First-principles data

Q: What does r2SCAN+rVV10 give for the lanthanum hafnium arsenide LaHf$_3$As$_4$ (P$\bar{6}$m2, hexagonal)?
A: The atomic volume is 21.7 Å^3/atom.

Task: estimate the r2SCAN+rVV10 result for the tin molybdenum oxide Sn$_2$MoO$_7$ (P2$_1$/c, monoclinic).
Answer: atomic volume 12.1 Å^3/atom

Task: estimate the DFT (r2SCAN) result for CaSn2P2 (P-3m1).
Answer: atomic volume 26.4 Å^3/atom

Task: estimate the r2SCAN+U result for the lanthanum titanium oxide LaTi$_7$O$_{12}$ (P1, triclinic).
Answer: atomic volume 11.0 Å^3/atom

Task: estimate the DFT (r2SCAN) result for the strontium scandium indium antimonide Sr$_3$ScInSb$_4$ (C2/m, monoclinic).
Answer: atomic volume 33.5 Å^3/atom

When Pd2As (Cmc21) is measured, the volume is 14.98 Å³/atom (diffraction).
Task: estimate the r2SCAN+rVV10 result for the palladium arsenide Pd$_2$As (Cmc2$_1$, orthorhombic).
Answer: atomic volume 15.4 Å^3/atom

Task: estimate the r2SCAN+U result for PtNiGeO$_5$ (Pnnm, orthorhombic).
Answer: atomic volume 13.0 Å^3/atom

Q: What does DFT (r2SCAN) give for Cs$_3$Tl$_2$Sn$_4$ intermetallic (Immm, orthorhombic)?
A: The atomic volume is 43.2 Å^3/atom.

Task: estimate the r2SCAN+U result for the indium titanium oxide InTiO$_3$ (C2/m, monoclinic).
Answer: atomic volume 13.3 Å^3/atom

Task: estimate the r2SCAN+rVV10 result for ordered Hg$_{0.4}$Cd$_{0.6}$Se (I$\bar{4}$m2, tetragonal).
Answer: atomic volume 28.6 Å^3/atom

Experimentally, V5Si3 (I4/mcm) has a volume of 13.21 Å³/atom (diffraction).
Task: estimate the DFT (r2SCAN) result for hexagonal V$_5$Si$_3$.
Answer: atomic volume 13.1 Å^3/atom

Q: What does r2SCAN+U give for the barium nickel oxide BaNi$_4$O$_8$ (R$\bar{3}$m, rhombohedral)?
A: The atomic volume is 13.7 Å^3/atom.

Q: What does r2SCAN+rVV10 give for TlRb$_3$At$_4$ (R$\bar{3}$m, rhombohedral)?
A: The atomic volume is 50.0 Å^3/atom.

Q: What does DFT (r2SCAN) give for Mn$_2$Ga$_3$ intermetallic (I4/mmm, tetragonal)?
A: The atomic volume is 14.5 Å^3/atom.

Q: What does r2SCAN+rVV10 give for ordered HgI$_{0.5}$Cl$_{0.5}$ (P$\bar{4}$2$_1$m, tetragonal)?
A: The atomic volume is 32.5 Å^3/atom.

Task: estimate the r2SCAN+U result for Mo$_2$Si$_2$O$_7$ (P2$_1$/c, monoclinic).
Answer: atomic volume 11.3 Å^3/atom